Calculated properties

At the GFN1-xTB (tight binding) level, NbSe8W3 [P-6m2, #187] (+3% biaxial strain parallel to (0001)) (remark: without LO-TO splitting) shows a maximum zone-center phonon frequency (no LO-TO splitting) of 295 1/cm.

According to DFT-r2SCAN, indium [P63/mmc, #194] (remark: without LO-TO splitting) has a maximum zone-center phonon frequency (no LO-TO splitting) of 107 1/cm.

According to GFN1-xTB (tight binding), AlGa4P5 [I-4, #82] (remark: without LO-TO splitting) has a maximum zone-center phonon frequency (no LO-TO splitting) of 379 1/cm.

According to DFT-PBE, CCr2NSc6 [Fm-3m, #225] (remark: without LO-TO splitting) has a maximum zone-center phonon frequency (no LO-TO splitting) of 450 1/cm.

At the GFN1-xTB (tight binding) level, SiC [R-3m] (remark: without LO-TO splitting) shows a maximum zone-center phonon frequency (no LO-TO splitting) of 835 1/cm. Measurements on SiC (3-layer polytype, F-43m) find a highest zone-centre phonon of 795 cm⁻¹ (Raman).

At the MACE-MPA-0 (machine-learned potential) level, Co5IrNb2 [Amm2, #38] (remark: without LO-TO splitting) shows a maximum zone-center phonon frequency (no LO-TO splitting) of 243 1/cm.

At the DFT-PBEsol level, wolframite-type magnesium tungstate (+0.8% biaxial strain parallel to (100)) (remark: without LO-TO splitting) shows a maximum zone-center phonon frequency (no LO-TO splitting) of 898 1/cm. Experiment gives unstrained MgWO4 (P2/c) a highest zone-centre phonon of 917 cm⁻¹ (Raman spectroscopy).

According to PET-MAD-S 1.6 (machine-learned potential), Ge5N8Sn [I-4, #82] (remark: without LO-TO splitting) has a maximum zone-center phonon frequency (no LO-TO splitting) of 849 1/cm.

According to PET-OMAD-S (machine-learned potential), 4H-germanium [P63/mmc, #194] (+2% biaxial strain parallel to (0001)) (remark: without LO-TO splitting) has a maximum zone-center phonon frequency (no LO-TO splitting) of 276 1/cm. When unstrained Ge (diamond, Fd-3m) is measured, the highest zone-centre phonon is 300.7 cm⁻¹ (single crystal, 298 K, Raman scattering).

At the DFT-PBE level, Al2PtTa [I4/mmm, #139] (remark: without LO-TO splitting) shows a maximum zone-center phonon frequency (no LO-TO splitting) of 302 1/cm.

According to SevenNet-0 (machine-learned potential), Al3As2Sb [Cm, #8] (remark: without LO-TO splitting) has a maximum zone-center phonon frequency (no LO-TO splitting) of 318 1/cm.

According to DFT-PBEsol, CV2 [P-3m1, #164] (+2.25% equibiaxial strain in (0001), other strain components zero) (remark: without LO-TO splitting) has a maximum zone-center phonon frequency (no LO-TO splitting) of 670 1/cm.